First-principles data

- sodium barium iron fluoride NaBaFe₂F₉ (space group P2₁/c): r2SCAN+U atomic volume 13 Å^3/atom; vs experiment: volume = 13.61 Å³/atom (diffraction)
- Co3Ni5 (space group Cmmm): DFT (r2SCAN) atomic volume 11 Å^3/atom
- Ba1 In1 Nb1 O6 Sr1 (space group F4̄3m): DFT (r2SCAN) atomic volume 14 Å^3/atom
- calcium rhodium zinc phosphide Ca₂Rh₅ZnP₂ (space group P4/mbm): DFT (r2SCAN) atomic volume 16 Å^3/atom